Q: What does HISS give for the (110) surface plane of monoclinic K3BAs2 in C2/c (t_film = 19.0 Å)?
A: The calculated Eg (direct) is 2.164 eV.

Q: What does r2SCAN give for orthorhombic CdTe in Pnma?
A: The calculated Eg (direct) is 1.032 eV.
Experiment gives CdTe (F-43m) a band gap of 1.44 eV.

Task: estimate the r2SCAN+D4 result for the (100) surface plane of okayamalite (Ca2B2SiO7) (t_film = 10.6 Å).
Answer: calculated Eg (direct) 5.425 eV

Q: What does HISS give for triclinic BaBi2F12 in P-1?
A: The calculated Eg (direct) is 5.813 eV and the hole effective mass (harmonic mean over directions) is 5.072 m0.

Task: estimate the LDA result for the (001) surface of Cs2TlVSe4 in I-42m (11.5 Å film).
Answer: calculated Eg (direct) 0.628 eV

Q: What does N12-SX give for the (010) surface of Cs2SnZn2Te4 in C2/m (4.5 Å film)?
A: The calculated Eg (direct) is 2.139 eV.

Task: estimate the WC result for a slab cut parallel to the (001) plane of BaMgS2 (thickness t ≈ 9 Å (ordered-cell indices), Sr substitution at the outermost Ba sites).
Answer: calculated Eg (direct) 2.439 eV

Task: estimate the r2SCAN result for the (11-20) surface plane of rhombohedral RbScS2 in R-3m (t_film = 5.7 Å).
Answer: calculated Eg (direct) 1.843 eV

Q: What does HISS+SOC give for the (11-20) surface plane of hexagonal AuCuGa2O4 in P-6m2 (t_film = 7.5 Å)?
A: The calculated Eg (direct) is 1.821 eV.

Task: estimate the LDA result for the (110) surface plane of orthorhombic KO in Cmce (t_film = 7.2 Å).
Answer: calculated Eg (direct) 1.240 eV

Q: What does HSE06 give for the (100) surface plane of orthorhombic ScAgSe2 in P212121 (t_film = 7.9 Å)?
A: The calculated Eg (direct) is 2.542 eV.

Q: What does HSE06+D3(BJ) give for a 2D sheet of monoclinic GaAl2Te3 in C2/m (1L)?
A: The calculated Eg (direct) is 2.413 eV.

Q: What does vdW-DF3-opt1 give for the (100) surface plane of monoclinic BaSF in C2/m (t_film = 8.8 Å)?
A: The calculated Eg (direct) is 1.854 eV.
Measurements on bulk BaSF (C2/m) find a band gap of 2.7 eV (optical reflectance).

Task: estimate the HSE06 result for the (001) surface plane of triclinic KBr3 in P-1 (t_film = 7.0 Å).
Answer: calculated Eg (direct) 3.280 eV

Q: What does vdW-DF-cx give for trigonal CsYCdBr6 in P312?
A: The calculated Eg (direct) is 3.277 eV.

Task: estimate the HSE06 result for the (110) surface of Ge3Si in I-42d (11.9 Å film, hydrogen-capped).
Answer: calculated Eg (direct) 1.537 eV and surface energy γ relative to the bulk crystal and gas-phase H2 0.261 J/m^2